Calculated properties

Calculations on fluorite-type CoSi₂ (space group Fm3̄m, cubic) (at 8 GPa) with DFT-PBEsol yield a calculated band gap of 0.00 eV.

Calculations on RbYS2 (space group R-3m) with DFT-PBEsol yield a calculated band gap of 2.16 eV. Measurements on RbYS2 (R-3m) find a band gap of 4.04 eV (doped, band edge in photoluminescence excitation).

With GFN1-xTB (tight binding), we obtain for GaAl₂P₃ (space group I4̄m2, tetragonal) a volume of 21.8 Å³/atom.

Calculations on L1₁-ordered PtCu with WC yield a volume of 13.5 Å³/atom.

Calculations on cubic Rb₂Se with DFT-PBEsol yield a νH of 0.302, a polycrystalline longitudinal sound velocity of 2.740 km s⁻¹, a speed of sound (shear waves, polycrystal) of 1.458 km s⁻¹ and a Debye temperature from elastic constants of 139.7 K.

With DFT-r2SCAN, we obtain for WVN₂ (space group P6̄m2, hexagonal) a bulk resistivity × MFP, directional mean of 7.883 10⁻¹⁶ Ω m², an in-plane ρ0 × λ (⊥ c) of 8.346 10⁻¹⁶ Ω m², a ρ × λ parallel to the c axis of 7.097 10⁻¹⁶ Ω m², a νH of 0.234, a polycrystalline longitudinal sound velocity of 7.701 km s⁻¹ and a speed of sound (shear waves, polycrystal) of 4.541 km s⁻¹.

With PBEsol+SOC, we obtain for AlB2-type TaB₂ (space group P6/mmm, hexagonal) (+3.6% shear strain between [1-100] and [0001]) a density of states N(E) averaged over approximately EF ± 0.2 eV of 0.317 states/eV per atom and a ⟨vF⟩ of 8.692 10⁵ m/s.

Calculations on normal spinel MgAl₂O₄ with HSE06@PBE yield a calculated minimum vertical band gap of 7.078 eV.